Zr3Ti3Ir2 (R32); PBEsol+DMFT; largest paramagnetic-state d-shell local moment at long times: 0.192 μB; largest unscreened (instantaneous) d-shell local moment: 1.624 μB; mass enhancement m*/m: 1.123
Ag6Si (R-3m, rhombohedral); HSE06; volume per atom: 17.3 A^3/atom
Zn2In2GaGe (P-1, triclinic), P-1 ordered phase, 33% dissimilar pairs; SOGGA (remark: doubtful: it includes the strain energy of another functional's geometry); energy relative to the ordered P1 structure: 1.094 meV atom⁻¹
Zr4N5 (C2/m, monoclinic); r²SCAN; lattice parameter a: 10.78 Å; cell length b: 3.223 Å; lattice parameter c: 8.121 Å; density ρ: 6.074 g/cm3; average nearest-neighbor distance: 2.158 Å; angle between the a and c axes of the conventional cell: 122.6 deg
RhSnTe (P21/c), at 1 GPa; PBEsol (remark: doubtful: the gap is so narrow that the bands may be crossed or inverted); calculated min. direct gap: 0.390 eV
CaPb2S3 (I4/mmm); WC; hole effective mass m_h* harmonically averaged over directions: 0.194 m_0
HfSiC2 (Pmm2, orthorhombic); r²SCAN; formation energy: 0.41 eV atom⁻¹
Mg2Sc2Ti (I4/mmm, tetragonal); PBEsol; C33: 80.11 GPa; C44: 59.32 GPa; VRH Poisson's ratio: 0.244; v_L (polycrystal): 5.939 km s⁻¹; polycrystalline transverse sound velocity: 3.455 km s⁻¹; elastic Debye temperature θ_D: 410.9 K
Ca2In (P-62m, hexagonal); PBEsol (remark: doubtful); average DOS within approximately ±0.2 eV of the Fermi level: 0.592 states/eV per atom
Ta (Im-3m, cubic), (111) biaxial strain, ε = -0.5%; EAM (force field); volume per atom: 17.9 A^3/atom [expt.: unstrained Ta (Im-3m): volume = 18.06 Å³/atom (diffraction)]
C5H4Br2OS2 (C2/c, monoclinic), at 2 GPa; vdW-DF-cx; electron effective mass: 1.28 m_0
CH3BrClF (Pnma, orthorhombic); rVV10; volume per atom: 14.1 A^3/atom